Simulation summary

compound; symmetry; system; theory; remark; result; measured
PtHg2; P4/mmm, No. 123; -; SCAN; -; atomic volume 21.9 A^3/atom; volume 21.33 Å³/atom (diffraction)
KEuSiS4; P21, No. 4; -; HSE06+D3; -; E_form -1.47 eV per atom; -
Li2GeO3; Cmc21, No. 36; -; HSE; the highest polar mode's; TO phonon wavenumber at the Brillouin zone centre 820 cm-1; -
C14 CaMg2; -; -; B3LYP; -; atomic volume 28.6 A^3/atom; volume 28.62 Å³/atom (diffraction)
Rh2Si; Pnma, No. 62; -; BLYP; -; atomic volume 14.3 A^3/atom; -
LuNi2B2C; I4/mmm; -; HSE; -; "lattice parameter a 3.467 Å; unit-cell parameter c 10.381 Å"; a = 3.464, c = 10.631 Å (diffraction)
CsYHgSe3; Cmcm, No. 63; -; HSE06, corrected for spin-orbit coupling; -; calculated band gap 2.23 eV; band gap 2.54 eV (orthorhombic, single crystal, (001) face, measured on (001) crystal face)
Ni3TeO6; R3, No. 146; r2SCAN+U relaxed structure; CAM-B3LYP; -; calculated Eg^dir 6.57 eV; band gap 2.6 eV (single crystal, optical transmittance)